Simulation summary

Formula  Space group  Method  Remark  E_f [eV atom⁻¹]  observed
rhombohedral Sc4SSe3Te2  R3m  rVV10  -  -1.5  -
orthorhombic AlGaTe2  Pnma  MS2  doubtful: it includes the strain energy of another functional's geometry  -0.3  -
Mg2PtAl  P63/mmc  SevenNet-0 (machine-learned potential)  -  -0.7  -
MgZnPbSnS4  P2/m  r2SCAN+rVV10+SOC  doubtful: it includes the strain energy of another functional's geometry  -0.8  -
rhombohedral TiIn2CaO6  R3  MS-PBEl  -  -2.2  -
Ni4Al3In5  P-43m  MS1  -  -0.2  -
ZrGe2  Fddd  r2SCAN meta-GGA  -  -0.5  -
monoclinic In2AgAu  Pm  r2SCAN meta-GGA  -  -0.1  -
TiSi3C4  R3m  HSE06 hybrid DFT  doubtful: it includes the strain energy of another functional's geometry  -0.2  -
tetragonal Ga3CuP2Se2  P-4m2  LAK  doubtful: it includes the strain energy of another functional's geometry  -0.6  -
orthorhombic In3PAs2  Cmc21  PET-OMat-S (machine-learned potential)  -  -0.2  -
trigonal In2Sc3ErN6  P3m1  DFT (PBEsol)  -  -1.2  -
trigonal As3GaN4  P3m1  HSE06 hybrid DFT  doubtful: it includes the strain energy of another functional's geometry  0.8  -
rhombohedral Zn3SnSe2Te2  R3m  N12  doubtful: it includes the strain energy of another functional's geometry  -0.3  -
tetragonal Sn2Ir  I4/mcm  rSCAN  doubtful: it includes the strain energy of another functional's geometry  -0.2  -
Ca4MgTe5  R-3m  GAM  -  -1.0  -
V6PtGa  Pm-3  OFR2  -  -0.4  -
hexagonal boron phosphide (BP)  P63/mmc  DFT (PBEsol)  -  0.7  BP (F-43m): formation enthalpy -115 kJ/mol (give or take 0.024, from β-rhombohedral boron and white phosphorus, at 298 K, by fluorine combustion calorimetry)
monoclinic VSc2C2  C2/c  DFT (PBEsol)  -  -0.6  -
rhombohedral Cu2ScNaCl6  R-3  MACE-MPA-0 (machine-learned potential)  -  -1.5  -
hexagonal Zr6Ge2Al  P-62m  HSE06 hybrid DFT  doubtful: it includes the strain energy of another functional's geometry  -0.6  -
rhombohedral TiZnY2O6  R-3  HSE06 hybrid DFT  -  -3.1  -
tetragonal SnHg2SiAs4  I-42m  SevenNet-0 (machine-learned potential)  -  0.0  -
orthorhombic Zr3WC4  Amm2  TM  -  -0.1  -